Calculations on Sr2GeO4 (I4/mmm) with HSE06 yield a calculated Eg of 4.54 eV.

With evGW@r²SCAN, we obtain for AuCl3 (P2_1/c) (ε_biax = +1% in the (001) plane) a calculated Eg of 4.50 eV.

With r2SCAN, we obtain for IrB2 (Pmmn) a calculated Eg of 0.00 eV.

With HSE06, we obtain for CuPt5 (P-6m2) a calculated Eg of 0.00 eV.

With HSE06, we obtain for PtRh2V3 (P4/mmm) a calculated Eg of 0.00 eV.

Calculations on Rh2FeTe4 (P-1) with HISS yield a calculated Eg of 0.00 eV.

With TM, we obtain for W5Mo4 (C2/m) a calculated Eg of 0.00 eV.

Experimentally, AlAs (cubic, F-43m) has a band gap of 2.16 eV (indirect). Calculations on AlAs (Cmcm) with SG4 yield a calculated Eg of 0.00 eV.

With LDA, we obtain for Zn4Pt5Co (P4/mmm) a calculated Eg of 0.00 eV.

With HSE06, we obtain for Pt7Co (Fm-3m) (nonmagnetic calculation) a calculated Eg of 0.00 eV.

With r2SCAN, we obtain for In2SbTe3 (P-3m1) a calculated Eg of 0.00 eV.

In experiments on MoMgBa2O6 (Fm-3m), the band gap is 2.7 eV (powder, diffuse reflectance). Calculations on double perovskite MoMgBa2O6 with DD-RSH-CAM yield a calculated Eg of 4.53 eV.